{"compound": "alpha-PbO2-type magnesium difluoride", "measured": "MgF2 (P42/mnm): volume = 10.87 Å³/atom (diffraction)", "method": "HSE06 hybrid DFT", "cell volume per atom [A^3/atom]": 10.8}